compound; space group; functional; mean atomic volume [Å³/atom]; measured
Mg4CdS5; I-4m2; DFT (PBEsol); 23; -
Sc3AlN4; Pm-3m; DFT-LDA; 10; -
monoclinic HfO2; -; SevenNet-l3i5 (machine-learned potential); 12; volume 11.53 Å³/atom (diffraction)
Ga3Al2As3P2; Cm; DFT-LDA; 21; -
PtCuAl3; P3m1; DFT (PBEsol); 15; -
NaInS2; R-3m; DFT (PBEsol); 21; volume 20.76 Å³/atom (diffraction)
rucklidgeite (PbBi2Te4); -; rev-vdW-DF2; 35; -
TiNiGe2; Pmn2_1; MACE-MPA-0 (machine-learned potential); 15; -
SnSi3; Fmm2; DFT (PBEsol); 25; -
wurtzite ZnS; P63mc; DFT (PBE); 20; volume 19.81 Å³/atom (diffraction)
W2SSe3; P2/m; PET-MAD-S 1.6+D3(BJ) (machine-learned potential); 20; -
CoPtGeSi; P4mm; DFT (PBEsol); 13; -
α-Cr; -; DFT (PBEsol); 11; volume 11.99 Å³/atom (diffraction)
AlGa3As4; P-4m2; PET-MAD-S 1.6 (machine-learned potential); 23; -
Pb2SnGeCl8; P2/m; DFT (PBE); 28; -
Pd4SiGe3; Pm; DFT (PBEsol); 16; -